With hybrid DFT (HSE06), we obtain for CaAgAsS4 in I-4 (I-4 configuration, 100% heteroatomic pairs) a length of lattice vector a of 6.554 Å, a lattice constant c of 9.257 Å, a ρ of 2.933 g/cm³ and a mean nearest-neighbor separation of 2.307 Å.
With DFT (r2SCAN), we obtain for VCrAs2 in Pmc21 a K_0 of 156 GPa.
With PET-OMat-S (machine-learned potential), we obtain for ErFeGa5 in P4/mmm a lowest zone-center optical phonon frequency (negative if imaginary) of 82.17 cm⁻¹.
Calculations on Ru6Co in R-3m (at a pressure of 1.5 GPa) with DFT (LDA) yield a net magnetic moment μ of 0.00 Bohr magnetons per atom.
Calculations on ordered Hf1.5Zr0.5InC in P-3m1 (P-3m1 configuration, 0% heteroatomic pairs) with DFT-PBEsol yield a calculated bandgap of 0.00 eV.
With DFT-PBEsol, we obtain for ordered BaIn2.5Al1.5 in P-4m2 (ε_biax = -0.75% in the (001) plane) (remark: doubtful) a N(E) within ~0.2 eV of E_F of 0.267 states/eV per atom.
With PET-OMAD-S (machine-learned potential), we obtain for IrRh6Zn in P4/mmm (remark: without LO-TO splitting) a highest Γ-point phonon frequency of 234 cm⁻¹.
Calculations on Cu3Au-type PtNi3 (ε_biax = +2% in the (111) plane) with WC yield a N(E) within ~0.2 eV of E_F of 1.635 states/eV per atom, a mean Fermi velocity ⟨v_F⟩ of 2.483 10⁵ m/s, a DOS spin polarization near E_F of -63.73 %, a maximum atom-resolved spin moment of 0.728 μB, a magnetocrystalline anisotropy K per atom (K > 0 for an easy axis) of 0.149 meV/atom and a MCA energy density (+ easy axis, − easy plane) of 1.992 MJ/m³.
With PET-OMat-S (machine-learned potential), we obtain for Ti3Ni4Ge4 in Immm a V/N of 14.0 Å³/atom.
With DFT-PBEsol, we obtain for Al4N2PAs in Cm a N(E) within ~0.2 eV of E_F of 0.090 states/eV per atom.
With revTPSS, we obtain for Ti4AuAsC2 in P-6m2 (same cell size and shape as Ti4AuAsN2) a N(E) within ~0.2 eV of E_F of 0.709 states/eV per atom.
Calculations on TiMoAlC in P-3m1 with PET-OMat-S (machine-learned potential) yield a formation enthalpy of -0.49 eV per atom.
With rVV10, we obtain for α-CF4 in C2/c (at 1.5 GPa) (remark: doubtful) a hole effective mass (harmonic mean over directions) of 6.415 mₑ.
With hybrid DFT (HSE06), we obtain for MgCrRh2 in P4/mmm a N(E) within ~0.2 eV of E_F of 0.431 states/eV per atom, a DOS spin polarization near E_F of 50.81 %, a Hill shear modulus of 74.09 GPa, an isotropic Young's modulus in the Voigt–Reuss–Hill (VRH) scheme of 189.3 GPa, a C11 of 215.7 GPa and a C12 of 107.5 GPa.
Calculations on Mg5ZnSe3Te3 in P3m1 with HLE17 yield a m_e* of 0.23 mₑ.
With DFT (r2SCAN), we obtain for Co8Li3ZnGe4 in I4/mmm a C33 of 188.2 GPa, a C44 of 103.1 GPa, a ν_VRH of 0.233, a longitudinal wave velocity of the polycrystalline aggregate of 5.669 km/s, a polycrystalline transverse sound velocity of 3.344 km/s and an elastic Debye temperature θ_D of 493.4 K.
Calculations on W2B3 in Cmcm (same cell size and shape as Cr2B3) with MACE-MPA-0 (machine-learned potential) yield a Hill shear modulus of 387.7 GPa, an isotropic Young's modulus in the Voigt–Reuss–Hill (VRH) scheme of 986.8 GPa, a ν_VRH of 0.273, a longitudinal wave velocity of the polycrystalline aggregate of 8.521 km/s, a polycrystalline transverse sound velocity of 4.765 km/s and an elastic Debye temperature θ_D of 796.9 K.
Calculations on K2TaBr6 in Fm-3m (uniaxial strain ∥ [110]: +1.2%) with r²SCAN+SOC yield a N(E) within ~0.2 eV of E_F of 0.856 states/eV per atom.
With DFT-PBEsol, we obtain for B1 MgTe (uniaxial strain ∥ [001]: +1%) a V/N of 25.9 Å³/atom. Experiment gives unstrained MgTe (P63mc) a volume of 32.42 Å³/atom (diffraction).
With optB88-vdW, we obtain for LaCuZnGe2 in I-4m2 a formation enthalpy of -0.51 eV per atom.
Calculations on C4H6O in C2/c with rVV10 yield a lowest zone-center optical phonon frequency (negative if imaginary) of 47.30 cm⁻¹.
With TM, we obtain for TaS2 in Pa-3 (remark: doubtful: it includes the strain energy of another functional's geometry) a total-energy difference E − E_R-3m of 449.2 meV/atom.
With DFT (r2SCAN), we obtain for Ti5CoZn4 in P4/mmm a N(E) within ~0.2 eV of E_F of 0.631 states/eV per atom, a Hill shear modulus of 29.85 GPa, an isotropic Young's modulus in the Voigt–Reuss–Hill (VRH) scheme of 83.45 GPa, a C11 of 171.0 GPa, a C12 of 121.9 GPa and a C13 of 121.4 GPa.
Calculations on ordered Mg0.5Cd0.5PbO2 in Pmm2 (same cell size and shape as MgCdSn2O4) with r²SCAN+D3(BJ) yield a hole effective mass (harmonic mean over directions) of 0.895 mₑ and an optical transition energy (median) of 4.456 eV.
With DFT-PBEsol, we obtain for GeSi4C4Sn in I-4 a C33 of 280.9 GPa, a C44 of 158.5 GPa, a ν_VRH of 0.199, a Vickers hardness predicted by an empirical model of 18.48 GPa, a longitudinal wave velocity of the polycrystalline aggregate of 8.534 km/s and a polycrystalline transverse sound velocity of 5.234 km/s.
With MACE-MPA-0 (machine-learned potential), we obtain for Hf4Mn2Fe3Co3 in R-3m a formation enthalpy of -0.36 eV per atom.
With rVV10, we obtain for C8H10ClN3O in P-1 (at a pressure of 1.5 GPa) a calculated bandgap of 2.61 eV.
With SCAN0, we obtain for Zr3PtS6Se2 in P3m1 a calculated bandgap of 1.90 eV.
With DFT (r2SCAN), we obtain for Sc5GeSeS4 in C2/m (ε_biax = +1.2% in the (010) plane) a V/N of 20.7 Å³/atom.
Calculations on K2NaYCl6 in R-3 (ε_biax = +1.5% in the (0001) plane) with hybrid DFT (HSE06) yield a calculated bandgap of 6.61 eV.
Calculations on YbPd2Pt in P4/mmm (ε_biax = +1.6% in the (001) plane) with DFT (LDA) (remark: doubtful: the average over energy may be far from the value at the Fermi level itself, and can even change the other way) yield a N(E) within ~0.2 eV of E_F of 4.905 states/eV per atom.
With DFT (r2SCAN), we obtain for ScNb2O6 in P21 a length of lattice vector a of 5.723 Å, a b of 4.763 Å, a lattice constant c of 7.888 Å, a ρ of 5.061 g/cm³, a mean nearest-neighbor separation of 1.988 Å and a β (conventional cell) of 94.31 °.